Calculated properties

Within LDA, Mo$_2$W$_5$ (space group R$\bar{3}$m) (in the Ta$_2$W$_5$ lattice) is found to have a mean density of states in a window of roughly ±0.2 eV centred on E$_F$ of 0.524 states/eV per atom.
Within optB88-vdW, LaZrGe (space group Fmmm) is found to have a computed bandgap energy of 0.00 eV.
Within rVV10, Hf2Br5Cl (space group Amm2) is found to have a bulk modulus K of 19 GPa.
Ir2Ag5 (space group C2/m) was studied in LDA (remark: doubtful: it includes the strain energy of another functional's geometry), where its E$_{form}$ equals 0.37 eV/atom.
Within PBEsol, V5Fe3 (space group Cmmm) is found to have a net spin moment of 0.03 μB per atom.
Within r2SCAN, Mg2AlIn3Se8 (space group R-3m) is found to have a V/N of 25.1 Å3/atom.
GaPtRh$_2$ (space group Cmmm) was studied in PBEsol, where its V/N equals 14.0 Å3/atom.
Within r2SCAN, BaS$_3$ (space group Aea2) is found to have a static k value of 9.3.
Within PBEsol, GeNbTi (space group Pmmn) is found to have a bulk modulus K of 154 GPa.
Experiment gives KO3Ta (Pm-3m) a band gap of 3.5 eV (powder, diffuse reflectance). cubic KO$_3$Ta was studied in DD-RSH-CAM, where its computed bandgap energy equals 4.61 eV.
Within r2SCAN, AgGaMg$_2$Te$_4$ (space group I$\bar{4}$2m) (uniaxial strain ∥ [001]: +1.5%) is found to have a lowest zone-centre optic mode frequency (negative when imaginary) of 40.74 1/cm.
Within PBEsol+SOC, CuSn$_2$ (space group C2/m) is found to have a mean density of states in a window of roughly ±0.2 eV centred on E$_F$ of 0.368 states/eV per atom.
Within r2SCAN+D3(BJ), In3AsS2Se4 (space group Cm) (on the lattice of Sb3AsS2Se4) is found to have a lowest zone-centre optic mode frequency (negative when imaginary) of -80.46 1/cm.
CaCu$_4$In (space group F$\bar{4}$3m) (+1.5% [001] uniaxial strain, lateral dimensions fixed) was studied in HSE06, where its computed bandgap energy equals 0.00 eV.
Within rMS-RPBEl, BaMoO$_6$P (space group P312) (remark: not the ground state) is found to have a V/N of 14.1 Å3/atom.
Within SevenNet-l3i5 (machine-learned potential), Co$_3$GaMg$_2$ (space group R$\bar{3}$m) is found to have a bulk modulus K of 104 GPa.